First-principles data

compound; symmetry; case; measured; method; result
2H beta-CuCNS; -; (10-10) biaxial strain, ε = -0.5%; CuCNS (rhombohedral beta-CuCNS, R3m): smallest direct gap = 3.84 eV (film, UV-vis absorption); HSE06; theoretical minimum direct band gap 3.637 eV
monoclinic HfPbK2Te4; P2/m; at a pressure of 1.5 GPa; -; DD-PBE0; theoretical minimum direct band gap 0.889 eV
rhombohedral ZnCdSeTe; R3m; +1.6% (10-10) biaxial strain, out-of-plane dimension fixed; -; LDA; theoretical minimum direct band gap 0.543 eV
InGaBP3; Imm2; -; -; HSEsol; theoretical minimum direct band gap 1.179 eV
monoclinic ZnCd2PbSe4; Pm; -; -; DD-RSH-CAM; theoretical minimum direct band gap 2.240 eV
Na2AlGaS4; I-42m; on the lattice of Na2AlGaSe4; -; vdW-DF-C09; theoretical minimum direct band gap 2.575 eV
tetragonal AgFr2SbBr2Cl4; I4/mmm; -; -; HISS; theoretical minimum direct band gap 3.452 eV
monoclinic HfMgSiO5; Cc; -; -; DSH; theoretical minimum direct band gap 8.103 eV
In4GaBAs6; C222; -; -; PBEsol0+SOC; theoretical minimum direct band gap 0.807 eV
cubic IrCaKH6; F-43m; -; -; HSE06; "theoretical minimum direct band gap 4.604 eV; arithmetic mean of the Voigt and Reuss shear moduli 21.32 GPa; Hill-averaged Young's modulus 54.38 GPa; C11 74.56 GPa; C12 23.27 GPa; C44 18.84 GPa"
orthorhombic GaInNa2H4; Amm2; uniaxial strain ∥ [001]: +1.6%; -; DSH; theoretical minimum direct band gap 1.880 eV
rhombohedral ordered Mg0.4Cd0.6S; R-3m; -; -; PBEsol; theoretical minimum direct band gap 1.007 eV
cubic HfS2; Fd-3m; -; -; HSEsol; theoretical minimum direct band gap 1.291 eV
orthorhombic Ta2O5; Cmmm; -; Ta2O5 (Amm2): band gap = 4.0 eV (powder, diffuse reflectance); DD-r2SCANH; theoretical minimum direct band gap 4.979 eV
orthorhombic SnMg2Cs4Si; Amm2; -; -; HSE06; theoretical minimum direct band gap 0.654 eV
Cd5S2Se3; R3m; -0.5% biaxial strain in the (0001) plane; -; r2SCANh; theoretical minimum direct band gap 1.591 eV
monoclinic BiSbSeTe2; P2/m; uniaxial strain ∥ [010]: +1.5%; -; r2SCAN+rVV10; theoretical minimum direct band gap 0.262 eV
orthorhombic AlGaInN3; Cmc21; -; -; PBEsol; theoretical minimum direct band gap 1.389 eV
tetragonal Sr2Ca2SbBiO; I4mm; uniaxial strain ∥ [001]: -2%; -; DD-r2SCANH; theoretical minimum direct band gap 1.877 eV
cubic PbZrBa2O6; Fm-3m; uniaxial strain ∥ [111]: +1%; -; WC; theoretical minimum direct band gap 2.394 eV
orthorhombic ZnMg6O7; Immm; -; -; vdW-DF-C09; theoretical minimum direct band gap 3.799 eV
cubic Li2O; Fm-3m; +1% [001] uniaxial strain, lateral dimensions fixed; -; r2SCAN; theoretical minimum direct band gap 6.256 eV
trigonal ScCsSe2; P-3m1; -; -; QSGW; theoretical minimum direct band gap 3.267 eV
ScIn4N5; I-4m2; -; -; HSE06; "theoretical minimum direct band gap 1.239 eV; hole conductivity effective mass (directional harmonic mean) 0.657 m_0"